Compound & Symmetry & System & experiment & Functional & Average volume per atom [Å^3/atom] \\
\hline
Hf$_2$PdSb$_3$ & P$\bar{4}$m2, #115 & - & - & DFT-LDA & 20.9 \\
CuAsSe4 & C2/m & - & - & DFT (PBEsol) & 19.3 \\
In$_2$Al$_4$PSb$_5$ & Cm, #8 & - & - & r2SCAN meta-GGA & 29.7 \\
cubic antiperovskite Ca$_3$GeO & Pm$\bar{3}$m, #221 & +3% equibiaxial strain in (001) & unstrained Ca3GeO (Pm-3m): volume = 21.14 Å³/atom (diffraction) & WC & 21.4 \\
L12 ScPd3 & Pm-3m & - & volume = 15.50 Å³/atom (diffraction) & MACE-MPA-0 (machine-learned potential) & 16.4 \\
Pd$_6$Cu$_2$Zn & Fmmm, #69 & - & - & HSE06 hybrid DFT & 14.1 \\
L12 AgCu$_3$ & - & - & - & HSE06 hybrid DFT & 13.5 \\
Fr$_4$K$_2$ICl$_5$ & P$\bar{3}$m1, #164 & pressurized to 2 GPa & - & r2SCAN meta-GGA & 38.4 \\
Ba$_2$TiSnO$_6$ & P4/mmm, #123 & +0.75% axial strain in the [001] direction & - & DFT (PBEsol) & 13.3 \\
PtNi$_3$ & I4/mmm, #139 & - & - & r2SCAN+rVV10 & 11.7 \\
LiNbIrAl & P4$_2$22, #93 & - & - & SevenNet-0 (machine-learned potential) & 15.0 \\
R-Nb2O5 & C2/m & -0.75% biaxial strain in the (100) plane & unstrained Nb2O5 (C2/m): volume = 14.64 Å³/atom (diffraction) & HSE06 hybrid DFT & 13.8 \\